r²SCAN+D3(BJ) predicts that 1T-TaS₂ in P3̄m1 ((0001) in-plane biaxial strain of +2.4%) has an a-axis length of 3.443 angstrom, a cell length c of 5.861 angstrom, a D_calc of 6.762 g/cc, a ⟨d_NN⟩ of 2.479 angstrom, a shortest S–X distance (X in the first shell) of 2.479 angstrom and a longest S–X distance (X = first-shell neighbor) of 2.479 angstrom. Measurements on unstrained TaS2 (1s, P-3m1) find a density of 7.16 g/cm³ (x-ray). Measurements on unstrained TaS2 (P-3m1) find a = 3.366, c = 5.898 Å (powder XRD refinement).

PBEsol gives LuAuGe in P6₃mc (uniaxial strain ε = -2% along [11̄00]) an atomic volume of 19.4 A^3/atom. Experimentally, unstrained LuAuGe (P63mc) has a volume of 19.68 Å³/atom (diffraction).

HSE06+D3(BJ) predicts that BiSbS2F2 in Pmn21 has a harmonic mean of the directional hole effective masses of 0.636 m₀ and a highest Gamma-point phonon wavenumber of the calculated cell of 363.5 cm-1.

PET-MAD-S 1.6 (machine-learned potential) gives MgAl₂O₄ spinel a lattice thermal conductivity at room temperature, averaged over x, y and z of 33.96 W/mK and a mean κ_lat of the monoisotopic crystal at room temperature of 34.45 W/mK. Experimentally, it has a thermal conductivity of 14.6 W/(m K) (spinel, 298 K).

r2SCAN gives Ba₃MgN₂O in P4/mmm (remark: without LO-TO splitting) a highest-frequency Γ mode without LO–TO splitting of 660 cm-1.

PBEsol predicts that NaAlSe₂ in C2 (uniaxial strain ε = -1.2% along [010]) has a calculated smallest valence-to-conduction band gap at the same k-point of 2.804 eV.

rVV10 predicts that WPt2Se4Te2 in C2/m (remark: without LO-TO splitting) has a highest-frequency Γ mode without LO–TO splitting of 194 cm-1.

DSH gives Li4CuNBrCl in Imm2 (+1% biaxial strain in the (010) plane, other dimensions held) a calculated electronic band gap of 3.85 eV.

r²SCAN+D3(BJ) predicts that In2Ga2S3Se in R3m has a formation energy per atom of -0.74 eV atom⁻¹.

HSEsol gives BaCa₄Cd in P4/mmm ((001) in-plane biaxial strain of -3%) a calculated electronic band gap of 0.00 eV.

DD-r²SCANH gives Zn₂SnO₄ in I4̄2m a calculated smallest valence-to-conduction band gap at the same k-point of 3.761 eV.

r2SCAN predicts that SrPb₃S₄ in Cmmm has an a-axis length of 8.486 angstrom, a b lattice parameter of 11.99 angstrom, a cell length c of 4.239 angstrom, a D_calc of 6.447 g/cc and a ⟨d_NN⟩ of 2.994 angstrom.

PBEsol gives CoHgC₄N₄Se₃S in P1 (remark: without LO-TO splitting) a highest-frequency Γ mode without LO–TO splitting of 2118 cm-1.

PBEsol predicts that B7NSb6 in R3 has a bulk modulus B_0 of 120 GPa.

PET-OMat-S (machine-learned potential) gives Mo₃Ir in Pm3̄n (+2% [111] uniaxial strain, lateral dimensions fixed) a lowest optical-branch frequency at the BZ center (negative for an imaginary mode) of 88.24 cm-1.

r2SCAN gives Zr₂PtS₄Se₂ in C2/m (remark: doubtful: it includes the strain energy of another functional's geometry) a formation energy per atom of -1.28 eV atom⁻¹.